Compound & Space group & Theory & Remark & Result & experiment \\
\hline
Li3AgCr2O8 & C2/m & HSE06 & - & calculated smallest valence-to-conduction band separation at the same k-point 2.62 eV & - \\
BaMn2Sb2 & I4/mmm, no. 139 & HSE06 & - & calculated smallest valence-to-conduction band separation at the same k-point 1.08 eV & band gap = 0.41 eV (tetragonal ThCr2Si2-type, four-probe electrical resistivity) \\
Nd2TiO2Se3 & C2221 & HSE06 & 4f levels left out & calculated smallest valence-to-conduction band separation at the same k-point 1.17 eV & - \\
Cs2KBiBr6 & P21/c, no. 14 & HSE06 & - & calculated smallest valence-to-conduction band separation at the same k-point 4.36 eV; calculated band gap including spin-orbit coupling 3.32 eV & - \\
SrSiN2 & R-3m, no. 166 & HSE06 & - & calculated smallest valence-to-conduction band separation at the same k-point 2.57 eV & SrSiN2 (P21/c): optical gap = 4.2 eV (roughly, at an unstated temperature) \\
YCl3 & C2/m, no. 12 & HSE06 & - & calculated smallest valence-to-conduction band separation at the same k-point 6.13 eV & - \\
K2Ta2WO9 & P3, no. 143 & HSE06 & - & calculated smallest valence-to-conduction band separation at the same k-point 3.96 eV & - \\
Sr2ZnP2 & Pmmn, no. 59 & HSE06 & - & calculated smallest valence-to-conduction band separation at the same k-point 1.09 eV & - \\